{"formula": "face-centered cubic Ir", "case": "ε_biax = +3% in the (001) plane", "experiment": "Ir (Fm-3m): product of resistivity and mean free path = 3.8 10⁻¹⁶ Ω m² (film, 295 K, by Fuchs' model, Fuchs-Sondheimer fit of resistivity against thickness)", "xc": "DFT-PBE", "average DOS within approximately ±0.2 eV of the Fermi level [states/eV per atom]": 0.969, "avg. Fermi velocity v_F [10⁵ m/s]": 7.527, "intraband plasma frequency ω_p (isotropic average) [eV]": 10.35, "ab-plane unscreened plasma frequency [eV]": 10.47, "Drude plasma energy ħω_p along the c axis [eV]": 10.10, "orientation-averaged ρλ product [10⁻¹⁶ Ω m²]": 3.750}
{"formula": "C15 CaNi₂", "xc": "DFT-PBE", "average DOS within approximately ±0.2 eV of the Fermi level [states/eV per atom]": 0.923}
{"formula": "AlB2-type TaB₂", "case": "under uniaxial strain of -3.6% in the [112̄0] direction", "xc": "DFT-PBE", "average DOS within approximately ±0.2 eV of the Fermi level [states/eV per atom]": 0.344, "avg. Fermi velocity v_F [10⁵ m/s]": 8.401, "total energy per atom referenced to zero strain [meV per atom]": 21.09, "uniaxial stress (tension positive) [GPa]": -20.35}
{"formula": "AlB2-type VB2", "sg": "P6/mmm", "xc": "PW91", "average DOS within approximately ±0.2 eV of the Fermi level [states/eV per atom]": 0.396, "avg. Fermi velocity v_F [10⁵ m/s]": 5.000}
{"formula": "WGeC₂", "sg": "R3m, no. 160", "xc": "DFT-r2SCAN", "average DOS within approximately ±0.2 eV of the Fermi level [states/eV per atom]": 0.328, "avg. Fermi velocity v_F [10⁵ m/s]": 4.234, "intraband plasma frequency ω_p (isotropic average) [eV]": 3.826, "ab-plane unscreened plasma frequency [eV]": 4.065, "Drude plasma energy ħω_p along the c axis [eV]": 3.296, "orientation-averaged ρλ product [10⁻¹⁶ Ω m²]": 15.84}
{"formula": "L12 ScPd₃", "xc": "DFT-r2SCAN", "average DOS within approximately ±0.2 eV of the Fermi level [states/eV per atom]": 0.617, "avg. Fermi velocity v_F [10⁵ m/s]": 3.995}
{"formula": "Al₂BSb₃", "sg": "P3m1, no. 156", "xc": "SCAN", "average DOS within approximately ±0.2 eV of the Fermi level [states/eV per atom]": 0.035}
{"formula": "RuAgRh₂", "sg": "P3m1, no. 156", "case": "lattice fixed to that of RuAgCu₂", "xc": "vdW-DF2", "average DOS within approximately ±0.2 eV of the Fermi level [states/eV per atom]": 1.520, "avg. Fermi velocity v_F [10⁵ m/s]": 2.753}
{"formula": "B2 ScCd", "sg": "Pm-3m", "xc": "DFT (LDA)", "average DOS within approximately ±0.2 eV of the Fermi level [states/eV per atom]": 1.100, "avg. Fermi velocity v_F [10⁵ m/s]": 3.137, "polycrystalline shear modulus in the Voigt-Reuss-Hill approximation [GPa]": 37.82, "modulus of elasticity (Hill average) [GPa]": 98.84, "elastic tensor component C11 [GPa]": 106.3, "elastic tensor component C12 [GPa]": 74.64}
{"formula": "RuCoNiAl3", "sg": "P4mm", "xc": "DFT-PBEsol", "average DOS within approximately ±0.2 eV of the Fermi level [states/eV per atom]": 0.401, "polycrystalline shear modulus in the Voigt-Reuss-Hill approximation [GPa]": 110.2, "modulus of elasticity (Hill average) [GPa]": 277.3, "elastic tensor component C11 [GPa]": 291.7, "elastic tensor component C12 [GPa]": 145.9, "elastic tensor component C13 [GPa]": 128.4}
{"formula": "bcc Li", "experiment": "plasma energy = 6.4 eV (Drude fit to optical data)", "xc": "DFT-r2SCAN", "average DOS within approximately ±0.2 eV of the Fermi level [states/eV per atom]": 0.436, "avg. Fermi velocity v_F [10⁵ m/s]": 9.322, "intraband plasma frequency ω_p (isotropic average) [eV]": 6.954, "orientation-averaged ρλ product [10⁻¹⁶ Ω m²]": 9.689}
{"formula": "W₂RhAl₅", "sg": "P4/mmm, no. 123", "xc": "DFT-PBE", "average DOS within approximately ±0.2 eV of the Fermi level [states/eV per atom]": 0.663}
{"formula": "IrSn2", "sg": "Fm-3m", "xc": "PBE+SOC", "average DOS within approximately ±0.2 eV of the Fermi level [states/eV per atom]": 0.429}
{"formula": "Sc3InN", "sg": "Pm-3m", "case": "on the lattice of La3InN", "xc": "DFT-r2SCAN", "average DOS within approximately ±0.2 eV of the Fermi level [states/eV per atom]": 0.804, "intraband plasma frequency ω_p (isotropic average) [eV]": 2.117, "orientation-averaged ρλ product [10⁻¹⁶ Ω m²]": 25.90}
{"formula": "LaZn₅", "sg": "P6/mmm, no. 191", "xc": "LDA (VWN)", "average DOS within approximately ±0.2 eV of the Fermi level [states/eV per atom]": 0.411}
{"formula": "L12 ZrIr₃", "sg": "Pm3̄m, no. 221", "case": "ε_biax = +3% in the (001) plane", "xc": "DFT-r2SCAN", "average DOS within approximately ±0.2 eV of the Fermi level [states/eV per atom]": 0.662, "avg. Fermi velocity v_F [10⁵ m/s]": 5.274, "total energy per atom referenced to zero strain [meV per atom]": 35.69, "average of the two in-plane principal stresses (tension taken as positive) [GPa]": 12.02}